DFT results

Task: estimate the AM05 result for Ca4SeS5 (Cm) (remark: doubtful: it includes the strain energy of another functional's geometry).
Answer: ΔE_f -1.50 eV per atom

Q: What does DFT (PBEsol) give for La2Y2BiSb (Imma)?
A: The density of states N(E) averaged over approximately E_F ± 0.4 eV is 1.124 states/eV per atom, the highest phonon frequency at q = 0 for the cell used in the calculation is 175.8 1/cm and the ΔH_mix relative to LaYBi (P4/nmm) and LaYSb (P4/nmm) is 2.180 meV per atom.

Q: What does DFT (PBEsol) give for SrPbF6 (R-3) (at the lattice parameters of BaPbF6) (remark: without LO-TO splitting)?
A: The ω_max(Γ) is 491 1/cm.

Task: estimate the DFT (PBEsol) result for Na2Ag2Al (Immm).
Answer: ΔE_f 0.03 eV per atom

Q: What does DFT (PBEsol) give for Mg2CdZnSe4 (P3m1)?
A: The K_0 is 52 GPa.

Q: What does DFT (PBEsol) give for Sr2Ag6AlGa3 (P-6m2)?
A: The unit-cell parameter a is 5.728 Å, the unit cell dimension c is 8.506 Å, the ρ is 7.272 g/cc and the mean nearest-neighbour distance is 2.791 Å.

Task: estimate the r2SCAN meta-GGA result for β-W-type Nb3In (+1% biaxial strain parallel to (110), zero out-of-plane strain).
Answer: calculated VBM–CBM gap 0.00 eV
In experiments on unstrained Nb3In (Pm-3n), the band gap is 0 eV (a metal, no gap).

Task: estimate the rVV10 result for HfZr2S4Se2 (P-3m1).
Answer: K_0 38 GPa

Q: What does HSE06 hybrid DFT give for Na2PdClBr3 (Amm2)?
A: The calculated VBM–CBM gap is 2.10 eV.

Q: What does PET-MAD-S 1.6 (machine-learned potential) give for Pb4SSeTe2 (R-3m)?
A: The G_Hill is 22.91 GPa, the Young's modulus (Voigt–Reuss–Hill average) is 58.70 GPa, the elastic constant C11 is 74.04 GPa, the elastic constant C12 is 25.19 GPa, the elastic constant C13 is 35.28 GPa and the elastic constant C33 is 63.35 GPa.

Task: estimate the HSE06 hybrid DFT result for HfMg (P4/nmm).
Answer: atomic volume 22.8 A^3/atom

Task: estimate the r2SCAN meta-GGA result for MgZn3Zr4Rh4 (I4mm) (-0.8% axial strain in the [001] direction).
Answer: mean lateral strain ε_lat 0.265 %